With r²SCAN, we obtain for Hf₅TaC₆ (C2/m) a formation energy from the elements of -1.05 eV/atom.
Calculations on MnHfF₆ (Fm3̄m) with r²SCAN yield a formation energy from the elements of -3.66 eV/atom.
Calculations on ZrSe₅ (Cmcm) with rev-vdW-DF2 yield a formation energy from the elements of -0.71 eV/atom.
With r²SCAN, we obtain for Ba₃Al₃N₅ (P1̄) a formation energy from the elements of -1.17 eV/atom.
Calculations on paramelaconite (Cu₄O₃) with r²SCAN yield a formation energy from the elements of -0.65 eV/atom.
With r²SCAN+rVV10, we obtain for AgIr(SO₄)₂ (C2/m) a formation energy from the elements of -1.11 eV/atom.
Calculations on YAG (yttrium aluminum garnet) with HSE06 yield a formation energy from the elements of -3.42 eV/atom. Experiment gives it a formation enthalpy of -7177 kJ/mol (298 K, calorimetry).
With r²SCAN, we obtain for cubic gallium antimonide a formation energy from the elements of -0.23 eV/atom. Measurements on it find a formation enthalpy of -44 kJ/mol (zincblende, 298 K).